Computed values

formula & space group & expt. & theory & result \\
\hline
TiV8Mo3 & P3m1, No. 156 & - & r²SCAN & reflectance (450 nm) 60 %; reflectance (550 nm) 61 %; reflectance (633 nm) 62 %; reflectance (650 nm) 62 % \\
HoSF & P4/nmm & volume = 16.11 Å³/atom (diffraction) & r²SCAN & volume 15.8 Å³ per atom \\
Na4Pd3IrO8 & C2/m, No. 12 & - & r²SCAN & site moments (Ir) 0.44 μB \\
NiRuIn2 & P4/mmm, No. 123 & - & r²SCAN & states at the Fermi level 0.44 per eV per atom \\
Ba7Fe7F34 & C2/m, No. 12 & - & r2SCAN+U & volume 15.2 Å³ per atom \\
LiPbNpCl6 & P-31c, No. 163 & - & r2SCAN+U & mean Bader charge (Li) 0.92 e; mean Bader charge (Pb) 1.39 e; mean Bader charge (Np) 2.12 e; mean Bader charge (Cl) -0.74 e \\
NaRh2(P2O7)2 & P-1 & - & r²SCAN & magnetisation 0.047 T; spin polarisation at Fermi level -100 % \\
RbBeSbTe3 & P2_1/m, No. 11 & - & r2SCAN+rVV10 & theoretical least direct gap with spin-orbit coupling 1.30 eV \\